formula; space group; system; experiment; functional; remark; result
ordered Zn0.75Cd0.25S0.25Se0.5Te0.25; P1, No. 1; +1.6% uniaxial deformation along [001]; -; r2SCAN0; -; calculated band-gap energy 2.88 eV
Lu2Ga; I4/mmm; -; -; AM05; -; volume 23.0 Å³/atom
RuSn2; I4/mcm, No. 140; -; a = 6.389, c = 5.693 Å (diffraction); r2SCAN; -; "unit-cell edge length a 6.382 Å; lattice parameter c 5.767 Å; crystallographic density D_x 9.571 g cm⁻³; average nearest-neighbor distance 2.789 Å; average nearest-neighbor distance around Ru (CN = 10) 2.808 Å"
LiNbOsSi; F-43m, No. 216; -; -; LDA; without LO-TO splitting; highest-frequency Γ mode without LO–TO splitting 467 cm-1
CrCu3Te4; P-43m; -; -; PBEsol; -; net magnetization 0.12 μB per atom
WSSe; P-6m2, No. 187; [1-100], [0001] shear strain component = +3.6%; -; rVV10; -; frequency of the lowest Γ-point optical mode (negative values denote imaginary frequencies) 19.89 cm-1
ordered Sc0.5In0.25Al0.25N; R-3m, No. 166; +0.75% isotropic strain within the (0001) plane; -; PET-OMAD-S (machine-learned potential); -; volume 10.9 Å³/atom
TbRu2B2; I4/mmm; -; -; HSEsol; -; volume 14.4 Å³/atom
B2NP; I-42d, No. 122; -2.4% isotropic strain within the (001) plane; -; TASK; -; calculated minimum direct band gap 3.259 eV
cesium sulfide; Fm-3m, No. 225; -; -; HSE06; -; calculated minimum direct band gap 3.475 eV
hexagonal close-packed titanium; -; +2.4% isotropic strain within the (10-10) plane; -; TM; -; "mean density of states in a window of roughly ±0.2 eV centred on E_F 1.137 states/eV per atom; average Fermi velocity 2.687 10⁵ m/s; total energy per atom referenced to zero strain 10.67 meV atom⁻¹; average of the two in-plane principal stresses (tension taken as positive) 4.614 GPa"
FrAgF5; C2/m; -; -; r2SCAN; -; volume 18.6 Å³/atom